Rh2 Ta1 in No. 63 by HSE06 -> theoretical band gap 0.0 eV
Au5 Ca1 Ga1 Ge1 in No. 44 by LDA -> theoretical band gap 0.0 eV
Co1 Ir1 Ti1 in No. 194 by SOGGA -> theoretical band gap 0.0 eV
Se4 Sn1 Zr1, two-dimensional crystal by HSEsol -> theoretical band gap 0.3 eV
N1 Ni6 Zn2, thin film exposing the (111) face, thickness: approx. 12 Å, indexing: ordered cell, substitution: Cu for outermost Ni by HSE06 -> theoretical band gap 0.0 eV
magnesium titanium trioxide in No. 2, (100) slab, slab thickness = 20.1 Å by HSE06 -> theoretical band gap 5.3 eV [lab value: bulk MgTiO3 (geikielite, R-3): band gap 3.7 eV]
anatase titanium(IV) oxide in No. 141, (110) slab, slab thickness = 6.7 Å by LAK -> theoretical band gap 2.7 eV [lab value: bulk TiO2 (anatase, I41/amd): band gap 3.2 eV (bulk)]
Ge2 La1 Pt1 Rh1 in No. 129, (100) slab, slab thickness = 4.3 Å by r²SCAN -> theoretical band gap 0.0 eV
Au3 Ni1 Pd2 Sn6 in No. 12, (100) slab, slab thickness = 10.8 Å by OFR2 -> theoretical band gap 0.0 eV
Co3 Pt1 in No. 69 by PBEsol -> theoretical band gap 0.0 eV
RbMnVCl6 in P312, (11-20) surface, 12.6 Å film by HSE06 -> theoretical band gap 2.6 eV
Bi1 Ga1 Ge2, thin film exposing the (110) face, ~8 Å thick by HSE06 -> theoretical band gap 0.0 eV
Al1 As3 In2 in No. 44, (010) slab, slab thickness = 18.9 Å by r²SCAN -> theoretical band gap 1.1 eV
CrIn2S4 in Imma by PBEsol -> theoretical band gap 0.0 eV
o-LuFeO₃ by HSE06 -> theoretical band gap 2.2 eV [lab value: optical gap 2.06 eV (orthorhombic perovskite, powder, direct-transition Tauc fit, UV-vis absorbance)]
Cu2 Ga2 Mg1 Sc1 in No. 164, (11-20) slab, slab thickness = 8.5 Å by HSE06 -> theoretical band gap 0.0 eV
Pt1 Rh1 in No. 141, (110) slab, slab thickness = 9.5 Å by rev-vdW-DF2 -> theoretical band gap 0.0 eV
Mn3 Pt1 in No. 221, (311) slab, slab thickness = 4.3 Å by HSE06 -> theoretical band gap 0.0 eV [lab value: bulk Mn3 Pt1 (cubic L1_2, Pm-3m): band gap 0 eV (metallic, no gap)]
Mg1 Ni2 Si2 Y1 in No. 164, (11-20) slab, slab thickness = 8.1 Å by HSE06 -> theoretical band gap 0.0 eV
Gd2 O1 S2 in No. 14, (010) slab, slab thickness = 10.4 Å by r²SCAN -> theoretical band gap 2.4 eV
S4 Te1 Zr1 in No. 12, two-dimensional crystal, 5-layer slab by LDA -> theoretical band gap 1.0 eV
tetragonal CeC2 in I4/mmm, (110) surface, 7.9 Å film by MS1 -> theoretical band gap 0.0 eV [lab value: bulk CeC2 (CaC2 type, I4/mmm): band gap 0 eV (metallic, no gap)]
L11-ordered AuCu, (11-20) slab, slab thickness = 12.7 Å by r²SCAN -> theoretical band gap 0.0 eV
Ge1 Ni1 V1 in No. 11, (010) slab, slab thickness = 10.1 Å by HSE06 -> theoretical band gap 0.0 eV
Ba1 Ga1 In1 Pd1 in No. 160, (11-20) slab, slab thickness = 4.5 Å by optB88-vdW -> theoretical band gap 0.0 eV
As1 P1 in No. 156, two-dimensional crystal, 4-layer slab by HSE06+D3(BJ) -> theoretical band gap 0.5 eV [lab value: bulk As1 P1 (alloy, Cmce): band gap 0.23 eV (FTIR absorption)]
N4 Nb1 Zr3 in No. 166, (11-20) slab, slab thickness = 6.4 Å by HISS -> theoretical band gap 0.0 eV
Ag2 Au3 In1 in No. 10, (001) slab, slab thickness = 6.4 Å by HSE06 -> theoretical band gap 0.0 eV
Ga3 Ni1 Sn2 Y3 in No. 189, (10-10) slab, slab thickness = 18.7 Å by HSE06 -> theoretical band gap 0.0 eV
Fe3 Ir1 in No. 59, (100) slab, slab thickness = 4.0 Å by MS-PBEl -> theoretical band gap 0.0 eV
Pd1 Pt2 Te6 in No. 162, (10-10) slab, slab thickness = 12.1 Å by r²SCAN -> theoretical band gap 0.0 eV
YSc2InN4 in Imma by PBEsol -> theoretical band gap 0.7 eV